DFT results

* beta-Li3N: DFT (PBEsol) volume 8 Å³/atom [expt.: Li3N (P6/mmm): volume = 11.36 Å³/atom (diffraction)]
* Fe2SbO in Imma: DFT (PBEsol) volume 15 Å³/atom
* CuGaO2 (copper gallium oxide) in Pna2_1, ε_[001] = -1.6%, uniaxial: DFT (PBEsol) volume 12 Å³/atom [expt.: unstrained CuGaO2 (Pna21): volume = 11.90 Å³/atom (293 K, diffraction)]
* Zr3O (zirconium oxide) in P6_322, pressure: 15 GPa: PET-MAD-S 1.6 (machine-learned potential) volume 16 Å³/atom [expt.: Zr3O (R-3c) at ambient pressure: volume = 17.83 Å³/atom (diffraction)]
* C15 W2Hf: DFT (PBEsol) volume 18 Å³/atom [expt.: volume = 18.28 Å³/atom (diffraction)]
* Ag2CdGeO3Se in Cm: DFT (r2SCAN) volume 17 Å³/atom
* Cu2BeSiS4 in I-42m: DFT-LDA volume 16 Å³/atom
* SnZnGe2O6 in R3, R3 order with 58% unlike pairs: SevenNet-l3i5 (machine-learned potential) volume 12 Å³/atom